In experiments on BaFeO3 (R3m), the volume is 13.08 Å³/atom (293 K, diffraction). When cubic BaFeO3 in Pm-3m is calculated with WC, the mean atomic volume is 11.9 Å3/atom. When tetragonal Fe2Nb5Ta in I4/mmm, no. 139 is calculated with DFT-HSE06, the mean atomic volume is 16.7 Å3/atom.